First-principles data

* CBrN in I4mm, external pressure of 4 GPa: HSE06+D3 computed minimum vertical band gap 5.369 eV
* CaNiF6 in R-3: HSE06 computed minimum vertical band gap 4.402 eV, G_VRH 18.72 GPa, E_Hill 42.39 GPa, elastic stiffness c11 38.94 GPa, elastic stiffness c12 -5.30 GPa, elastic stiffness c13 17.10 GPa
* Hg4ZnSeTe4 in I-4m2: r2SCANh computed minimum vertical band gap 0.195 eV
* MgCd2Te3 in P3m1: PBEsol+D3 computed minimum vertical band gap 1.252 eV
* Pb5MgSe3Te3 in P3m1: HSE06 computed minimum vertical band gap 1.090 eV
* C8H4N2S2 in P2_1/c, external pressure of 6 GPa: HSE06+D3(BJ) computed minimum vertical band gap 3.439 eV, direction-averaged hole mass m_h (harmonic mean) 1.511 m0
* W2S3Se in Cm, +1.2% biaxial strain in the (100) plane: rev-vdW-DF2 computed minimum vertical band gap 1.560 eV
* MgZn2O3 in P-3m1: LMBJ computed minimum vertical band gap 3.594 eV; vs experimental value: MgZn2O3 (alloy, P63mc): band gap 3.99 eV (film, optical transmission)